| compound | symmetry | lab value | functional | atomic volume [Å³/atom] |
|---|---|---|---|---|
| vacancy-ordered double perovskite SnCs2Cl6 | No. 225 | volume 30.78 Å³/atom (diffraction) | SevenNet-0 (machine-learned potential) | 34.7 |